NiCo2Fe3 (P4/mmm)
functional: DFT-PBE
E_f: -0.02 eV per atom

NiCo3Fe4 (Pmm2), -2% equibiaxial strain in (010)
functional: EAM (force field)
strain-induced change in total energy: 9.682 meV/atom
average of the two in-plane principal stresses (tension taken as positive): -7.342 GPa

GaAlPSb (Pmm2)
functional: r²SCAN+rVV10
bulk modulus B_0: 70 GPa

GeSi2O6 (C2), under uniaxial strain of -2% in the [001] direction
functional: HSE06@PBE
theoretical smallest valence-to-conduction band gap at the same k-point: 6.685 eV

TiVO4 (I41md)
functional: SevenNet-0 (machine-learned potential)
atomic volume: 10.6 Å³/atom

WTiHfN3 (P3m1)
functional: PET-OMAD-S (machine-learned potential)
min. optical phonon freq. at Γ (imag. as negative): 101.9 cm⁻¹

KYS2 (R-3m)
functional: rSCAN
atomic volume: 25.7 Å³/atom
measured: volume = 25.54 Å³/atom (293 K, diffraction)

In2Ga2SSe3 (P3m1), +1% biaxial strain in the (0001) plane
functional: PBE0@PBE
theoretical E_g: 1.35 eV

GeSi6C7 (R3m), under 4.5 GPa pressure
functional: GFN1-xTB (tight binding)
DOS within ~0.4 eV of E_F: 0.234 states/eV per atom

Ni
functional: PET-OMat-S (machine-learned potential)
polycrystalline shear modulus in the Voigt-Reuss-Hill approximation: 93.11 GPa
Hill Young's modulus E_H: 242.9 GPa
C11: 283.7 GPa
C12: 168.2 GPa
C44: 128.3 GPa
measured: shear modulus = 80 GPa, Young's modulus = 207 GPa, C11 = 250 GPa (298 K), C12 = 147.3 GPa (fcc), C44 = 124.7 GPa (fcc)

YNbO4 (I-4m2), at 12 GPa
functional: DFT-PBEsol
dilatation ΔV/V: -6.383 %

La5YO9 (P3m1)
functional: DFT-r2SCAN
remark: doubtful
hole effective mass m_h* harmonically averaged over directions: 4.617 m₀

TaGe2 (P6222)
functional: DFT-PBEsol
lattice parameter along the a axis: 4.944 Å
c: 6.739 Å
calculated density: 11.39 g/cm3
avg. NN distance r_NN: 2.655 Å
minimum distance from Ge to its nearest neighbors: 2.649 Å
distance from germanium to the furthest atom in its first coordination sphere: 2.877 Å
measured: a = 4.95, c = 6.74 Å (hexagonal), density = 11.28 g/cm³ (CrSi2 type, pycnometric)

WSiC2 (P3m1), +1.2% equibiaxial strain in (10-10)
functional: DFT-PBE
atomic volume: 11.9 Å³/atom

CoPdGeSi (Pmn21), on the lattice of CoNiGeSi
functional: DFT-r2SCAN
DOS within ~0.2 eV of E_F: 0.248 states/eV per atom

SnGe2Sb2Se6 (R3m)
functional: r²SCAN+rVV10
E_f: -0.24 eV per atom

ordered NaMnP0.5As0.5 (P4mm), ferromagnetically ordered
functional: revPBE
remark: doubtful: it includes the strain energy of another functional's geometry
E_f: -0.33 eV per atom

ordered HgS0.5Te0.5 (P3m1)
functional: PET-OMat-S+D3(BJ) (machine-learned potential)
atomic volume: 30.5 Å³/atom

Cr2Y2BaO7 (C2/m)
functional: PBE+U
net magnetization: 0.00 μ_B/atom

marcasite-type RuAs2
functional: AM05
hole effective mass m_h* harmonically averaged over directions: 0.284 m₀

FeTiLa2O6 (P4/mmm)
functional: DFT-r2SCAN
remark: doubtful: it includes the strain energy of another functional's geometry
E_f: -3.17 eV per atom

ordered Mo0.75W0.25Se2 (Pmm2), -0.75% equibiaxial strain in (010)
functional: GFN1-xTB (tight binding)
remark: doubtful
CBM effective mass: 0.84 m₀

CdHg2STe2 (Imm2)
functional: SevenNet-0 (machine-learned potential)
atomic volume: 33.2 Å³/atom

Ir3Zr2Li3B (R3m), under uniaxial strain of -1.5% in the [0001] direction
functional: DFT-PBEsol
lattice parameter along the a axis: 5.708 Å
c: 13.07 Å
calculated density: 10.68 g/cm3
avg. NN distance r_NN: 2.215 Å
minimum distance from Zr to its nearest neighbors: 2.568 Å
distance from zirconium to the furthest atom in its first coordination sphere: 2.898 Å

ScGa3O6 (Cm), -1.2% equibiaxial strain in (001)
functional: MACE-MPA-0 (machine-learned potential)
strain-induced change in total energy: 3.110 meV/atom
average of the two in-plane principal stresses (tension taken as positive): -3.621 GPa

ordered Zn0.75Cd0.25Te (P-43m)
functional: DFT-PBEsol
calculated density: 5.814 g/cm3
avg. NN distance r_NN: 2.653 Å
lattice parameter along the a axis: 6.161 Å
average distance from the Zn site to its 4 nearest neighbors: 2.636 Å

PtRhCo2 (P2/m)
functional: WC
DOS within ~0.2 eV of E_F: 1.382 states/eV per atom
average electron speed at the Fermi level: 2.420 10⁵ m/s
spin polarization near the Fermi level: -56.85 %
maximum local spin moment: 1.944 μB

1T-SnSe2 (P-3m1)
functional: MACE-MPA-0+D3(BJ) (machine-learned potential)
atomic volume: 25.8 Å³/atom
measured: volume = 25.64 Å³/atom (diffraction)

K2ZnHgBr6 (P4/mmm), at 4.5 GPa
functional: DFT-PBEsol
DOS within ~0.2 eV of E_F: 0.056 states/eV per atom

Sn2SrPbO6 (P4/mmm)
functional: DFT-r2SCAN
atomic volume: 13.5 Å³/atom

ordered K0.5Na0.5AlTe2 (I422)
functional: vdW-DF-cx
CBM effective mass: 0.30 m₀

ordered Hf0.25Zr0.75S2 (P-4m2)
functional: r²SCAN+rVV10
hole effective mass m_h* harmonically averaged over directions: 0.417 m₀